Calculated properties

When CsZnBiF6 (P312) is calculated with GGA-PBEsol, the enthalpy of formation is -2.46 eV per atom.
We ran SOGGA11 on the barium strontium tungsten oxide Ba2SrW2O9 (R-3m, #166) (remark: doubtful: it includes the strain energy of another functional's geometry) and found that its enthalpy of formation is -2.28 eV per atom.
When Pt2AuCu intermetallic (P4mm, #99) is calculated with r2SCAN+rVV10, the enthalpy of formation is -0.06 eV per atom.
When the magnesium tin selenide Mg5Sn3Se8 (R-3m, #166) is calculated with HSE, the enthalpy of formation is -0.96 eV per atom.
When Al2Co2SiGe (Imma, #74) is calculated with GAM (remark: doubtful), the enthalpy of formation is -0.23 eV per atom.
When GeSi5C2 (P3m1) is calculated with AM05 (remark: doubtful: it includes the strain energy of another functional's geometry), the enthalpy of formation is 0.35 eV per atom.
When MgSc4Zr intermetallic (P4/mmm, #123) is calculated with optB88-vdW, the enthalpy of formation is 0.00 eV per atom.
When the hafnium titanium niobium nitride Hf2TiNbN4 (P2/m, #10) is calculated with r²SCAN, the enthalpy of formation is -1.71 eV per atom.
When SrCu2Sn intermetallic (R-3m, #166) is calculated with MACE-MPA-0 (machine-learned potential), the enthalpy of formation is -0.28 eV per atom.
When the zirconium tantalum aluminum carbide ZrTaAlC (P63mc, #186) is calculated with WC, the enthalpy of formation is -0.67 eV per atom.
We ran HSE on Sn6CSi3 (R3m, #160) and found that its enthalpy of formation is 0.42 eV per atom.
When Mg2CdZnSe4 (R3m) is calculated with PBEsol+D3(BJ), the enthalpy of formation is -0.89 eV per atom.
When Cd2Sn2SSe3 (R3m, #160) is calculated with SevenNet-l3i5 (machine-learned potential), the enthalpy of formation is -0.45 eV per atom.
When the cadmium tin telluride CdSnTe2 (R-3m, #166) is calculated with HSE (remark: doubtful: it includes the strain energy of another functional's geometry), the enthalpy of formation is -0.33 eV per atom.
We ran r²SCAN on AuAgSn4 intermetallic (P2/m, #10) and found that its enthalpy of formation is 0.05 eV per atom.
We ran WC on the lanthanum nickel tin germanide LaNiSn2Ge (I4mm, #107) and found that its enthalpy of formation is -0.61 eV per atom.
When Bi2Sn3Cd3AsSb3 (Cm, #8) is calculated with r2SCAN+SOC (remark: doubtful: it includes the strain energy of another functional's geometry), the enthalpy of formation is -0.01 eV per atom.
We ran r²SCAN on Ti3Ta3Ge2Si (P-62m, #189) and found that its enthalpy of formation is -0.58 eV per atom.
We ran GGA-PBEsol on CrMgTeO6 (P312, #149) and found that its enthalpy of formation is -1.73 eV per atom.
We ran HSE on ZrNi4Zn intermetallic (F-43m, #216) (remark: doubtful: it includes the strain energy of another functional's geometry) and found that its enthalpy of formation is -0.35 eV per atom.
We ran PET-OMat-S (machine-learned potential) on Mg3HgSe3Te (P3m1, #156) and found that its enthalpy of formation is -0.93 eV per atom.
We ran LDA on C15 Cr2Nb and found that its enthalpy of formation is -0.01 eV per atom. In experiments on Cr2Nb (Fd-3m), the formation enthalpy is -8.701 kJ/mol (drop solution calorimetry).
We ran HSE on Cs3FrBr4Cl4 (Amm2, #38) and found that its enthalpy of formation is -1.44 eV per atom.
When Mg3Cu2In intermetallic (P4/mmm, #123) is calculated with MACE-MPA-0 (machine-learned potential), the enthalpy of formation is -0.09 eV per atom.